{"formula": "delafossite AgTaN2", "sg": "R-3m, no. 166", "xc": "HSE06+D3", "calculated band gap [eV]": 1.8}
{"formula": "Sr3PbS4", "sg": "P4/mmm, no. 123", "xc": "DFT (r2SCAN)", "formation energy [eV per atom]": -2.0}
{"formula": "alpha-osmium tetraphosphide", "xc": "DFT (r2SCAN)", "electronic permittivity": 15.07, "lowest optical vibration at Γ [cm⁻¹]": 141, "highest vibration at Γ, with the longitudinal shift [cm⁻¹]": 532, "polar coupling factor 1/ε∞ − 1/ε0": 0.0154}
{"formula": "ScZnAl2", "sg": "P4/mmm", "xc": "DFT (r2SCAN)", "logarithmic mean energy of the phonons that couple in r2SCAN [meV]": 23.1, "product of λ and the phonons' mean square energy in r2SCAN [meV²]": 144}
{"formula": "LaNiPH2", "sg": "P63/mmc", "xc": "DFT (r2SCAN)", "net magnetic moment [μB per atom]": 0.0}
{"formula": "ZrRh2P2", "sg": "P-3m1, no. 164", "xc": "PBEsol, Reuss's bound at 300 K", "Reuss bulk modulus at 300 K by PBEsol [GPa]": 184}
{"formula": "Nd2MgPtO6", "sg": "P2_1/c, no. 14", "xc": "r²SCAN, Reuss's bound at 300 K", "Reuss bulk modulus at 300 K by r2SCAN [GPa]": 162.4}
{"formula": "LaNi2Al3", "sg": "Cmcm, no. 63", "xc": "DFT (r2SCAN)", "volume [Å³ per atom]": 17, "experimental value": "volume 17.06 Å³/atom (diffraction)"}
{"formula": "LuPaO4", "sg": "R-3m, no. 166", "xc": "DFT (r2SCAN)", "volume [Å³ per atom]": 13}
{"formula": "LaInH6", "sg": "R-3, no. 148", "xc": "r²SCANh", "formation energy [eV per atom]": -0.2}
{"formula": "LiLuTe2", "sg": "P3m1, no. 156", "xc": "DFT (r2SCAN)", "electronic permittivity": 6.48}
{"formula": "AlRhO3", "sg": "C2/m", "xc": "DFT (r2SCAN)", "formation energy [eV per atom]": -2.0}
{"formula": "Tl4V2O7", "sg": "R-3m", "xc": "DFT (r2SCAN)", "volume [Å³ per atom]": 23, "experimental value": "Tl4V2O7 (P-3m1): volume 18.17 Å³/atom (293 K, diffraction)"}
{"formula": "Hf3V2Si3C", "sg": "P6_3/mcm, no. 193", "xc": "r²SCAN+rVV10", "remark": "the magnetic order is undecided", "net magnetic moment [μB per atom]": 0.0}
{"formula": "YAgMgCl6", "sg": "P312", "xc": "r²SCAN+rVV10", "calculated band gap [eV]": 4.0}
{"formula": "TiCuH", "sg": "P4/nmm", "xc": "DFT (r2SCAN)", "largest atomic moment [μB]": 0.32, "magnetisation [T]": 0.00, "size of the spin polarisation at Fermi level [%]": 0.0, "lead of parallel spins over the best other order [meV per magnetic atom]": -7}
{"formula": "MgBr2", "sg": "Pnma", "xc": "r²SCAN+rVV10", "calculated least direct gap [eV]": 4.80, "experimental value": "MgBr2 (P-3m1): band gap 8.2 eV"}
{"formula": "Y7In3C2", "sg": "Cmmm", "xc": "DFT (r2SCAN)", "net magnetic moment [μB per atom]": 0.0}
{"formula": "ScMo2N", "sg": "P4/nmm, no. 129", "xc": "DFT (r2SCAN)", "formation energy [eV per atom]": -0.9}
{"formula": "BiCl", "sg": "C2/m", "xc": "r²SCAN+rVV10", "density [g/cm³]": 6.51, "energy above competing phases [meV/atom]": 33, "cohesive energy [eV/atom]": 2.71}
{"formula": "Hf13Pd13Be4Sn12", "sg": "R3, no. 146", "xc": "DFT (r2SCAN)", "net magnetic moment [μB per atom]": 0.0}
{"formula": "YAgS2", "sg": "I4_1md, no. 109", "xc": "r²SCAN, of the electrons alone", "refractive index": 2.615, "birefringence": 0.125}
{"formula": "CuAlSi2As4", "sg": "I-4", "xc": "r²SCAN, averaged at 300 K", "mean hole mass [mₑ]": 0.41}
{"formula": "SO2Cl2", "sg": "Fdd2", "xc": "r²SCAN+rVV10", "net magnetic moment [μB per atom]": 0.0}
{"formula": "Pd5TlP", "sg": "P4/mmm, no. 123", "xc": "DFT (r2SCAN)", "formation energy [eV per atom]": -0.5}
{"formula": "Ti2NbZnC", "sg": "P4/mmm, no. 123", "xc": "DFT (PBE)", "density [g/cm³]": 5.95, "energy above competing phases [meV/atom]": 72, "cohesive energy [eV/atom]": 5.70, "states at Fermi level [per eV per atom]": 0.84}
{"formula": "Ce3TiBi5", "sg": "P6_3/mcm, no. 193", "xc": "a learned potential, quasi-harmonic to first order, on a structure that the potential relaxed and DFT didn't", "mean linear thermal expansion at 300 K by a learned potential [10⁻⁶/K]": 13.4, "mean linear thermal expansion from 300 to 1000 K by a learned potential [10⁻⁶/K]": 13.6, "mean Grüneisen parameter at 300 K by a learned potential": 1.81, "thermal pressure coefficient at 300 K by a learned potential [MPa/K]": 2.60, "thermal expansion along a at 300 K by a learned potential [10⁻⁶/K]": 11.3, "thermal expansion along b at 300 K by a learned potential [10⁻⁶/K]": 11.3}
{"formula": "silver thiocyanate (AgSCN)", "sg": "C2/m, no. 12", "xc": "DFT (r2SCAN)", "electronic permittivity": 3.88}
{"formula": "Rb2GaCl7", "sg": "P2_1/m, no. 11", "xc": "hybrid DFT (HSE06)", "net magnetic moment [μB per atom]": 0.0}
{"formula": "Ba2Sr", "sg": "Cmmm, no. 65", "xc": "PBEsol with the coupling to phonons", "Sommerfeld coefficient γ [mJ/(mol K²)]": 10.65}
{"formula": "stillwellite-type lead borophosphate", "xc": "r²SCAN, of the electrons alone, at long wavelengths", "refractive index": 1.854, "birefringence": 0.037}
{"formula": "CsSiPTe", "sg": "C2, no. 5", "xc": "r²SCAN+rVV10", "density [g/cm³]": 4.09, "energy above competing phases [meV/atom]": 108, "cohesive energy [eV/atom]": 3.47}